First-principles data

Q: What does PBEsol give for Al4 As3 Ga1 Sb2 (R3m)?
A: The incompressibility is 63 GPa.

Q: What does r2SCAN+rVV10 give for O4 P1 Sc1 (P21/c) (remark: doubtful: it includes the strain energy of another functional's geometry)?
A: The enthalpy of formation is -2.83 eV/atom.

Experimentally, unstrained Hg1 Na2 O2 (I4/mmm) has a volume of 15.58 Å³/atom (diffraction).
Q: What does PBEsol+D3 give for Hg1 Na2 O2 (I4/mmm) (ε_[100] = -0.5%, uniaxial)?
A: The mean atomic volume is 14.6 Å3/atom.

Q: What does PET-MAD-S 1.6 (machine-learned potential) give for Cd1 Ge1 N2 (I-42d)?
A: The enthalpy of formation is -0.11 eV/atom.

Q: What does mBEEF give for Be4 Mg1 Se4 Te1 (Imm2)?
A: The mean atomic volume is 19.8 Å3/atom.

Q: What does PBEsol give for Br1 Ca4 Cl3 Se2 (Cm)?
A: The static dielectric constant is 7.0.

Task: estimate the LDA result for KNa2TlBrCl3 (Pm) (+3% biaxial strain in the (001) plane).
Answer: calculated minimum direct energy gap 3.472 eV

Task: estimate the HSE06 result for Cd1 Ge1 K2 S4 (I-4).
Answer: calculated energy gap 3.37 eV

Task: estimate the PBEsol result for Mg1 Se2 Te1 Zn2 (P3m1).
Answer: enthalpy of formation -0.66 eV/atom

Q: What does PET-OMat-S (machine-learned potential) give for Fe5 Li1 (P4/mmm)?
A: The lowest optical phonon frequency at Γ (imaginary shown as negative) is 59.25 1/cm.

Task: estimate the optB88-vdW result for Sn4P5N3 (R3).
Answer: calculated energy gap 0.00 eV

Q: What does mBJ give for Ga3AlPN3 (Pm)?
A: The electron effective mass m* is 0.26 m_0.

Task: estimate the HSE06 result for Pd5 Zn1 (Cmmm) (remark: without LO-TO splitting).
Answer: highest Γ-point phonon frequency 215 1/cm

Task: estimate the r2SCAN0 result for N8 Sc5 Y3 (R-3m).
Answer: calculated minimum direct energy gap 2.724 eV

Q: What does PBEsol give for Ir1 Ta2 Ti3 (R-3m)?
A: The enthalpy of formation is -0.36 eV/atom.

Task: estimate the rVV10 result for Hf1 Pt1 S6 Zr1 (P3m1) (under biaxial strain of +2.25% in the (0001) plane).
Answer: calculated minimum direct energy gap 1.024 eV

Q: What does MN15 give for Hg1 Na2 Se2 (I4/mmm) (under biaxial strain of -0.8% in the (001) plane)?
A: The calculated energy gap is 3.19 eV.

Q: What does rev-vdW-DF2 give for C3 N1 Nb4 (Fmm2) (remark: doubtful: it includes the strain energy of another functional's geometry)?
A: The enthalpy of formation is -0.51 eV/atom.

Q: What does HSE06+BSE give for Hf2 O7 Y2 (C2/m)?
A: The 589 nm refractive index with excitonic contributions included is 1.967.

Task: estimate the HSE06 result for Al5 Mg1 (P1) (remark: doubtful: it includes the strain energy of another functional's geometry).
Answer: enthalpy of formation 0.05 eV/atom

When NaFeO2 (β, Pna21) is measured, the ordered moment is 4.2 μB (for Fe, 290 K).
Q: What does optPBE-vdW give for α-NaFeO2 (R-3m) (remark: not the ground state)?
A: The electronic density of states near the Fermi level (within about 0.4 eV) is 0.544 states/eV per atom, the spin polarization P close to the Fermi level is -2.35 % and the maximum site-projected spin moment is 3.949 Bohr magnetons.

Q: What does WC give for In1 Se3 Y1 (Pnma) (remark: doubtful: it includes the strain energy of another functional's geometry)?
A: The enthalpy of formation is -1.14 eV/atom.

Task: estimate the r2SCAN+rVV10 result for MgHgZn2S4 (R3m).
Answer: mean atomic volume 21.6 Å3/atom

Q: What does HSE03 give for Hf1 S3 Se5 Sn3 (P3m1)?
A: The calculated energy gap is 1.04 eV.